When P substituting for C (site 1 of 5) in SiC (P3m1) (1 in 20) is calculated with LDA (remark: doubtful), the net μ_spin per cell is 0.000 Bohr magnetons and the maximum local spin moment is 0.000 Bohr magnetons.
When ZrAs2 (Pnma) is measured, a = 6.801, b = 3.688, c = 9.033 Å (orthorhombic PbCl2-type, Pnma setting, quoted from earlier crystallographic work, on the paper's own axes). We ran PBE on orthorhombic ZrAs₂ (#62) and found that its cell length a is 6.853 Å, its unit-cell parameter b is 3.719 Å, its lattice parameter c is 9.126 Å, its mass per unit volume is 6.884 g/cc, its ⟨d_NN⟩ is 2.742 Å and its shortest interatomic contact is 2.602 Å.
We ran PBEsol on a neutral N interstitial in rock-salt ZrN (Fm-3m) (32-atom cell) and found that its mean density of states in a window of roughly ±0.4 eV centred on E_F is 0.309 states/eV per atom.
We ran PBE on a neutral Zn-on-Cd antisite (site 1 of 2) in CdZn2Te3 (Cm) (36-atom cell) and found that its avg. 1NN radial relaxation around the defect (+ outward, − inward) is -0.141 Å and its maximum host-atom displacement Δr_max is 0.161 Å.